Simulation summary

| crystal | symmetry | case | theory | computed minimum direct band gap [eV] | lab value |
|---|---|---|---|---|---|
| 6H-SiC | P63mc | started as P63mc (form 2) | HSE06@PBE | 4.159 | SiC (3C, F-43m): smallest direct gap 5.8 eV (X5v-X1c critical point transition, assigned with band calculation, reflectivity) |
| In₈Te₂Se₃S₃ | Pm, no. 6 | +1.5% biaxial strain in the (001) plane | HSE06@PBE | 0.769 | - |
| rock-salt strontium selenide | - | - | GW (G₀W₀@PBE) | 4.168 | smallest direct gap 4.47 eV (NaCl structure, 2 K, at X) |
| Ba₂SnTiO₆ | P4/mmm, no. 123 | +3% shear strain between [100] and [001] | optB88-vdW | 2.505 | - |
| YAlN₂ | P6̄m2, no. 187 | - | DFT-PBE | 0.450 | - |
| Sn₂OF₂ | C2/m, no. 12 | - | HSE06@PBE | 3.385 | - |
| tungsten trioxide | P4/nmm, no. 129 | - | GW (G₀W₀@PBEsol) | 1.218 | WO3 (P21/c): smallest direct gap 3.5 eV (direct optical gap, photoelectrochemical) |
| cubic silver oxide | - | - | GW (G₀W₀@LDA) | 1.089 | band gap 1.2 eV |
| MgZnSe₂ | P3m1, no. 156 | - | PBE0@PBE | 3.373 | - |
| GeSi₁₅ | Amm2, no. 38 | +1.5% biaxial strain in the (010) plane | PBE0@PBE | 1.754 | - |
| NaNbS₂ | P6₃/mmc, no. 194 | +3% biaxial strain in the (11-20) plane | HSE06@PBE | 1.669 | - |
| BaSrHf₂O₆ | Imm2, no. 44 | at 10 GPa | HSE06+D3(BJ)-ATM | 5.652 | - |
| LaScAl₂O₆ | Imm2, no. 44 | +4.5% biaxial strain in the (010) plane, other dimensions held | DFT (r2SCAN) | 4.105 | - |
| LuPO4 | P6422 | - | DFT-PBEsol | 5.327 | LuPO4 (I41/amd): band gap 8.3 eV |
| θ-alumina | C2/m, no. 12 | +1% uniaxial strain along [010], other dimensions held | PBE0 | 7.183 | unstrained Al2O3 (hR10, R-3c): band gap 8.7 eV (ceramic, >99% purity) |
| lanthanum scandate | P3m1, no. 156 | on the lattice of LaYO3 | B3LYP | 5.400 | unstrained LaScO3 (Pnma): band gap 6.0 eV (onset of optical conductivity) |